We ran DFT (r2SCAN) on Sr2CrNbO6 [No. 12] (remark: not the ground state) and found that its computed width of the largest electronic gap close to EF is 1.598 eV and its computed E_LUMO − E_HOMO is 1.598 eV. In experiments on Sr2CrNbO6 (Fm-3m), the band gap is 2.36 eV (diffuse reflectance).
We ran hybrid DFT (HSE06) on CuSnSb [No. 156] and found that its D(E) averaged from about 0.4 eV below to about 0.4 eV above EF is 0.347 states/eV per atom.
We ran r2SCAN+SOC on Li substituting for Zn in LaZnSi [P63/mmc] (1 in 12) and found that its D(E) averaged from about 0.4 eV below to about 0.4 eV above EF is 0.559 states/eV per atom.
We ran DFT-PBEsol on a neutral iron-site vacancy (V_Fe) in Cr2FePt9 [No. 123] (48-atom cell) and found that its D(E) averaged from about 0.4 eV below to about 0.4 eV above EF is 1.092 states/eV per atom, its spin polarisation in the vicinity of the Fermi level is 35.65 %, its total magnetic moment per cell is 34.15 μB and its highest spin moment of any atom is 3.338 μB.
When Ag5Cu4 [No. 139] is calculated with DFT (LDA), the computed bandgap energy is 0.00 eV.
We ran PET-OMat-S+D3(BJ) (machine-learned potential) on the (100) face of HfTiNiSi2 [No. 119] (5.7 Å film) and found that its γ_surf is 2.31 J/m^2.
When the (11-20) face of InAsF6 [No. 148] (15.2 Å film) is calculated with DFT (LDA) (remark: doubtful: it includes the strain energy of another functional's geometry), the γ_surf is 0.13 J/m^2.
When ZnWN2 [No. 194] is calculated with DFT (r2SCAN), the harmonic mean of the directional hole effective masses is 0.647 m₀.
We ran hybrid DFT (HSE06) on the (101) surface of CaAu4Ag2 [I4/mmm] (4.3 Å film) and found that its D(E) averaged from about 0.2 eV below to about 0.2 eV above EF is 0.310 states/eV per atom.
We ran DFT-PBEsol on the (101) face of Zr4AgZn [No. 123] (9.4 Å film) and found that its γ_surf is 1.91 J/m^2.
When the (100) face of Sc2NiIn2Sn4 [No. 65] (8.5 Å film) is calculated with r2SCAN+rVV10 (remark: doubtful: it includes the strain energy of another functional's geometry), the γ_surf is 1.13 J/m^2.
When a tantalum-for-scandium substitution (Ta_Sc) (4-fold site) in Sc5Si2Sb [No. 69] (1 in 20) is calculated with optB88-vdW, the D(E) averaged from about 0.4 eV below to about 0.4 eV above EF is 1.192 states/eV per atom.
When IrCo2Ni2Al5 [No. 99] is calculated with MVS, the magnetic moment is 0.14 μB/atom.
When an arsenic-for-oxygen substitution (As_O) (next to 1 Bi and 2 Mg) in MgBi2O4 [No. 12] (1 in 16) is calculated with DFT (r2SCAN), the computed E_LUMO − E_HOMO is 0.290 eV.
We ran hybrid DFT (HSE06) on the (10-11) face of RuIr4 [No. 166] (4.7 Å film) (remark: doubtful: it includes the strain energy of another functional's geometry) and found that its γ_surf is 3.23 J/m^2.
We ran PET-OMat-S (machine-learned potential) on a neutral nickel-site vacancy (V_Ni) (next to 12 Ni) in FeNi7 [No. 139] (32-atom cell, Ni-rich) and found that its energy of formation is 1.56 eV.